First-principles data

## Ti4Mo in R-3m
r2SCAN results
volume per atom: 17 Å³/atom

## tetragonal Li2AlBSe4 in I-4
OFR2 results
volume per atom: 20 Å³/atom

## tetragonal CoPtAg2Al4 in P4mm
SevenNet-0 (machine-learned potential) results
volume per atom: 15 Å³/atom

## monoclinic Ca5B3O9F in Cm
PET-OMat-S (machine-learned potential) results
volume per atom: 13 Å³/atom
observed: volume 12.59 Å³/atom (diffraction)

## orthorhombic Pb3SiC in Ima2
r2SCAN results
volume per atom: 23 Å³/atom

## tetragonal CoCuAuNi2 in P4mm, biaxially strained by +0.8% in the (001) plane
EAM (force field) results
volume per atom: 13 Å³/atom

## tetragonal Sr4MgTe5 in I4/mmm
PBEsol results
volume per atom: 34 Å³/atom

## orthorhombic V4Pd in Fmmm, at 8 gigapascals
SevenNet-l3i5 (machine-learned potential) results
volume per atom: 13 Å³/atom

## SnS2 in P21/c
rev-vdW-DF2 results
volume per atom: 27 Å³/atom

## Ga2TeSe in P63mc, +1.6% biaxial strain in the (0001) plane
r2SCAN+D3(BJ) results
volume per atom: 28 Å³/atom

## triclinic C10H12P2O4 in P-1
rVV10 results
volume per atom: 10 Å³/atom

## Pt3NiS8 in R-3m, +1.6% biaxial strain in the (10-10) plane
rev-vdW-DF2 results
volume per atom: 20 Å³/atom

## AgF2H in R-3m
PET-OMat-S+D3(BJ) (machine-learned potential) results
volume per atom: 14 Å³/atom

## rhombohedral COS in R3m
r2SCAN+rVV10 results
volume per atom: 20 Å³/atom

## rhombohedral ZrSe2 in R-3m
r2SCAN+D3(BJ) results
volume per atom: 26 Å³/atom

## rhombohedral TaSeS in R3m, ordered R3m structure with 15% unlike-atom pairs
rev-vdW-DF2 results
volume per atom: 21 Å³/atom

## monoclinic IrAgCu2 in P2/m
PBEsol results
volume per atom: 14 Å³/atom

## orthorhombic YHfNO2 in I2_12_12_1
r2SCAN results
volume per atom: 13 Å³/atom

## trigonal Mg3Pd4Hg2 in P-3m1
PET-MAD-S 1.6 (machine-learned potential) results
volume per atom: 17 Å³/atom

## tetragonal Rh4IrPtAl6 in P4/mmm
PET-OMat-S (machine-learned potential) results
volume per atom: 14 Å³/atom

## triclinic ordered Zn0.2Cd0.8S0.8Se0.2 in P1, [010] axis strained uniaxially by -1%
PBEsol results
volume per atom: 24 Å³/atom

## tetragonal ordered Mg0.25Zn0.75Ni in P4/mmm
HSE06 results
volume per atom: 12 Å³/atom

## triclinic CuFeBr2I2 in P1, biaxially strained by +2% in the (001) plane
HSE06 results
volume per atom: 38 Å³/atom

## tetragonal TiRu2RhAl2 in P4mm
PBEsol results
volume per atom: 14 Å³/atom

## tetragonal NaGaS2 in I-42d
HSE06 results
volume per atom: 23 Å³/atom

## O1-NiO2 in P-3m1, +1.5% uniaxial strain along [0001]
r2SCAN+D3(BJ) results
volume per atom: 10 Å³/atom

## trigonal ordered In0.625Ga0.375Se0.875S0.125 in P3m1, at 1.5 gigapascals
HSE06+D3 results
volume per atom: 26 Å³/atom

## trigonal SnTiPtSe6 in P-31c
r2SCAN+D3(BJ) results
volume per atom: 24 Å³/atom

## tetragonal Sn13C in I-4m2
r2SCAN results
volume per atom: 32 Å³/atom

## NbSn2S6 in P-31m
vdW-DF2 results
volume per atom: 25 Å³/atom

## tetragonal Bi5SiS4 in I4/m
HISS results
volume per atom: 26 Å³/atom

## PbHg3S4 in P-43m
HSE06 results
volume per atom: 28 Å³/atom